Simulation summary

Within r²SCANh, SnSrGeO₅ (space group C2/c, monoclinic) (remark: without LO-TO splitting) is found to have a highest phonon wavenumber at q = 0 (without LO–TO splitting) of 854 cm^-1.
Within HSE06 hybrid DFT, lead aluminate (space group Ama2, orthorhombic) (remark: without LO-TO splitting) is found to have a highest phonon wavenumber at q = 0 (without LO–TO splitting) of 894 cm^-1.
Within r2SCAN meta-GGA, monoclinic scandia (remark: without LO-TO splitting) is found to have a highest phonon wavenumber at q = 0 (without LO–TO splitting) of 686 cm^-1. In the lab, Sc2O3 (Ia-3) shows a highest zone-centre phonon of 669 cm⁻¹ (powder, Raman).
Within r²SCAN+U, Fe₂Li₄Si₃O₁₀ (space group C2/c, monoclinic) (remark: without LO-TO splitting) is found to have a highest phonon wavenumber at q = 0 (without LO–TO splitting) of 1063 cm^-1.
Ti₃Cu₂O₈ (space group C2/m, monoclinic) was studied in r²SCAN+U (remark: without LO-TO splitting), where its highest phonon wavenumber at q = 0 (without LO–TO splitting) equals 707 cm^-1.
cesium hexafluorohafnate (space group P3̄m1, trigonal) was studied in r²SCAN0 (remark: without LO-TO splitting), where its highest phonon wavenumber at q = 0 (without LO–TO splitting) equals 595 cm^-1.
Within r2SCAN meta-GGA, TiCrLaCaO₆ (space group Pc, monoclinic) (remark: without LO-TO splitting) is found to have a highest phonon wavenumber at q = 0 (without LO–TO splitting) of 762 cm^-1.
Within r²SCAN+U, calcium chromate (space group I4₁/amd, tetragonal) (remark: without LO-TO splitting) is found to have a highest phonon wavenumber at q = 0 (without LO–TO splitting) of 944 cm^-1.